Computed values

r2SCAN+rVV10 gives rhombohedral ordered Hg0.5Zn0.5Se (space group R3m, No. 160) an average volume per atom of 25.5 Å³/atom.
DFT-HSE06 gives rhombohedral beryllium phosphorus nitride (space group R-3, No. 148) an average volume per atom of 9.2 Å³/atom.
HSE06+D3 gives rock-salt lead(II) selenide (space group Fm-3m, No. 225) an average volume per atom of 27.9 Å³/atom. As measured, it has a volume of 28.45 Å³/atom (120 K, diffraction).
DFT-HSE06 gives orthorhombic Pr3O4Br (space group Cmcm, No. 63) an average volume per atom of 20.2 Å³/atom.
DFT-HSE06 predicts that cubic copper tantalum telluride (space group P-43m, No. 215) has an average volume per atom of 27.4 Å³/atom.
DFT-r2SCAN predicts that CuMg3O4 (space group I4/mcm) has an average volume per atom of 9.3 Å³/atom.
DFT-r2SCAN predicts that monoclinic CaLaMgTaO6 (space group Pc, No. 7) has an average volume per atom of 12.3 Å³/atom.
DFT-r2SCAN predicts that BaLaGaO4 (space group P212121) has an average volume per atom of 15.3 Å³/atom. Experimentally, it has a volume of 15.42 Å³/atom (diffraction).
DFT-r2SCAN gives tetragonal CdC4O4 (space group I4/mcm, No. 140) an average volume per atom of 10.8 Å³/atom.
r2SCAN+U gives triclinic NiAlMo2O8 (space group P1, No. 1) an average volume per atom of 10.3 Å³/atom.
DFT-r2SCAN gives monoclinic copper diphosphide (space group P21/c, No. 14) an average volume per atom of 16.0 Å³/atom. Measurements on it find a volume of 16.14 Å³/atom (diffraction).
HSE06+D3 gives orthorhombic ScInSe3 (space group Cmc21, No. 36) an average volume per atom of 25.3 Å³/atom.